First-principles data

Compound & Symmetry & Case & Theory & Remark & Highest Γ-point phonon frequency [cm⁻¹] & expt. \\
\hline
cubic nickel disilicide (NiSi2) & Fm-3m & - & vdW-DF-C09 & without LO-TO splitting & 335 & - \\
zinc-blende mercuric telluride & - & at 4 GPa & PET-OMat-S (machine-learned potential) & without LO-TO splitting & 122 & HgTe (zinc blende, F-43m): highest zone-centre phonon 116 cm⁻¹ (film, 1.5 K, resonant Raman scattering) \\
cubic aluminium phosphide & - & - & PBE & without LO-TO splitting & 426 & zone-centre TO phonon 54.6 meV (300 K) \\
monoclinic TaSbO5 & C2/m & - & PBE & without LO-TO splitting & 941 & - \\